Calculated properties

h-BN [P63/mmc] by vdW-DF-cx => volume 8.6 Å³/atom; vs experiment: volume = 9.04 Å³/atom (diffraction)
HfAl$_2$BaO$_6$ [R32, No. 155] by DFT-PBE => lattice constant a 5.397 Å, lattice constant c 13.30 Å, density 6.915 g/cm³, mean distance to the nearest neighbour 2.015 Å
GaAlAs2 [P3m1] by DFT-PBE => shear modulus (Hill average) 39.26 GPa, Young's modulus (Hill average) 97.85 GPa, elastic constant C11 122.3 GPa, elastic constant C12 41.47 GPa, elastic constant C13 27.61 GPa
AgMo [Cmmm, No. 65] by DFT (LDA) => formation energy 0.44 eV/atom
NiCoS2 [P-3m1] by MACE-MPA-0 (machine-learned potential) => shear modulus (Hill average) 16.20 GPa, Young's modulus (Hill average) 46.42 GPa, elastic constant C11 162.0 GPa, elastic constant C12 95.35 GPa, elastic constant C13 76.98 GPa, elastic constant C33 214.0 GPa
Ge$_3$Sn [P$\bar{3}$m1, No. 164] by SevenNet-l3i5 (machine-learned potential) => lowest optical phonon at the zone centre (negative if imaginary) 33.86 cm⁻¹
MgPbSeTe [P3m1, No. 156] by RPBE => formation energy -0.68 eV/atom
TaVN2 [P4/mmm] by DFT-PBEsol (remark: not the ground state; doubtful) => density of states within about 0.2 eV of the Fermi level 0.707 states/eV per atom, mean Fermi velocity 4.858 10⁵ m/s